Simulation summary

compound; symmetry; system; theory; remark; result; lab value
Pb3S2Se; C2/c, #15; -; DFT (PBEsol); -; Debye temperature (elastic) 221.3 K; -
V2Fe2Co3; R3m, #160; -; SevenNet-0 (machine-learned potential); -; formation energy -0.03 eV/atom; -
La2Pd2AlInGa4; Pmm2, #25; -; HISS+SOC; -; N(E) within ~0.2 eV of E_F 0.338 states/eV per atom; -
Rb2UBr6; Fm-3m; +1.5% biaxial strain in the (001) plane; v2-sregTM; -; maximum spin magnetic moment on a single atom 2.107 μB; -
CS2 (carbon disulphide); C2/c, #15; -; r²SCAN+D3(BJ); doubtful; Poisson's ratio (Voigt–Reuss–Hill average) 0.270; -
Ba2SrAl2SnO9; P-3m1, #164; +2.25% biaxial strain in the (0001) plane, other dimensions held; DFT (PBEsol); -; "N(E) within ~0.4 eV of E_F 0.708 states/eV per atom; strain energy 12.55 meV atom⁻¹; avg. in-plane stress (+ = tension) 7.379 GPa"; -
CoRh3Sb4P4; P1; on the lattice of CoRh3As4P4; DFT (PBEsol); -; calculated bandgap 0.31 eV; -
K2PtF6 (potassium hexafluoroplatinate(IV)); P-3m1, #164; -; DFT (PBEsol); -; volume per atom 14.8 Å3/atom; volume 14.81 Å³/atom (diffraction)
YLa3O6; R-3, #148; -; hybrid DFT (HSE06); -; formation energy -3.56 eV/atom; -
Sc5C; R-3m; +3% shear strain between [11-20] and [1-100]; DFT (r2SCAN); -; "N(E) within ~0.2 eV of E_F 1.367 states/eV per atom; strain energy 2.662 meV atom⁻¹; shear stress 1.316 GPa"; -
Ce2O3 (cerous oxide); P-3m1, #164; -; DFT (PBEsol); doubtful; N(E) within ~0.2 eV of E_F 1.701 states/eV per atom; -
Rh4CuAl3; R-3m, #166; +0.5% uniaxial strain along [1-100]; DFT (r2SCAN); -; "cell length c 20.56 Å; calculated density 8.818 g/cm3; average nearest-neighbour interatomic distance 2.546 Å; minimum first-shell distance around Al 2.530 Å; longest center-to-vertex distance in the Al coordination polyhedron 3.007 Å; strain averaged over the two transverse directions -0.140 %"; -
BaSiSb2O8; C2/m; on the lattice of BaSiP2O8; mBJ; -; m_e* 0.63 m_0; -
Ti4SnSiC2; P-6m2, #187; -0.5% uniaxial strain along [11-20]; MACE-MPA-0 (machine-learned potential); -; volume per atom 13.9 Å3/atom; -
Zr6SnBi2; P-62m; -; DFT (PBEsol); -; "elastic stiffness c33 149.9 GPa; elastic stiffness c44 50.80 GPa; Poisson's ratio (Voigt–Reuss–Hill average) 0.327; polycrystalline longitudinal sound velocity 4.419 km s⁻¹; S-wave velocity of the polycrystalline material 2.242 km s⁻¹; Debye temperature (elastic) 263.1 K"; -
TlPbI3; Cmcm; +3.6% biaxial strain in the (001) plane, other dimensions held; DFT (r2SCAN); -; m_e* 0.41 m_0; -
InAl5N6; P3m1, #156; -3% biaxial strain in the (0001) plane; DFT (PBEsol); -; m_e* 0.41 m_0; -
Cs2CdSnTeSe3; Cmc21, #36; -; DFT (PBEsol); -; formation energy -0.78 eV/atom; -
kotulskite (PdTe); P63/mmc; +2.25% shear strain between [1-100] and [0001]; DFT (PBEsol); -; lowest q = 0 optical phonon frequency ν_opt (minus sign if imaginary) 76.97 cm-1; -
FeCoGa; I4mm, #107; -; DFT (r2SCAN); "doubtful; without LO-TO splitting"; highest-frequency Γ mode without LO–TO splitting 288 cm-1; -
HfTiNbGe; P4mm, #99; -; RPA@r²SCAN; -; formation energy -0.35 eV/atom; -
FePd3; P4/mmm, #123; -; rVV10; -; magnetization M 0.00 μ_B/atom; FePd3 (Cu3Au type, Pm-3m): saturation moment per atom 1 μB (approximate value)
Ba2CoZnO2S2; P3m1, #156; on the lattice of Sr2CoZnO2S2; DFT (r2SCAN); -; magnetization M 0.38 μ_B/atom; -
ErZrCo2; P4/mmm, #123; -; hybrid DFT (HSE06); -; magnetization M 1.12 μ_B/atom; -
Ta4ZnSnC2; P-6m2; -; DFT (r2SCAN); -; N(E) within ~0.2 eV of E_F 0.514 states/eV per atom; -
Sc2AuAl4Ge2; I4/mmm, #139; -; DFT (r2SCAN); -; volume per atom 18.2 Å3/atom; -
MnCu2B4; Immm, #71; -; MACE-MPA-0 (machine-learned potential); doubtful: it relaxed to a cell whose proportions differ from the given one's by over 8%; volume per atom 8.3 Å3/atom; -
Zr2C (dizirconium carbide); P-3m1, #164; -; hybrid DFT (HSE06); -; formation energy -0.73 eV/atom; -
ScSnO; P4/nmm; -; hybrid DFT (HSE06); -; N(E) within ~0.2 eV of E_F 0.199 states/eV per atom; -
Nb7Ni; R-3m, #166; +0.5% uniaxial strain along [11-20]; DFT (r2SCAN); -; strain averaged over the two transverse directions -0.181 %; -
Cs2Hg2Se3; C2/m; -; HLE17; -; m_e* 0.33 m_0; -
C10H10Cl4N2Pt; C2/m, #12; at 2 GPa; r²SCAN+D3(BJ); without LO-TO splitting; highest-frequency Γ mode without LO–TO splitting 3262 cm-1; -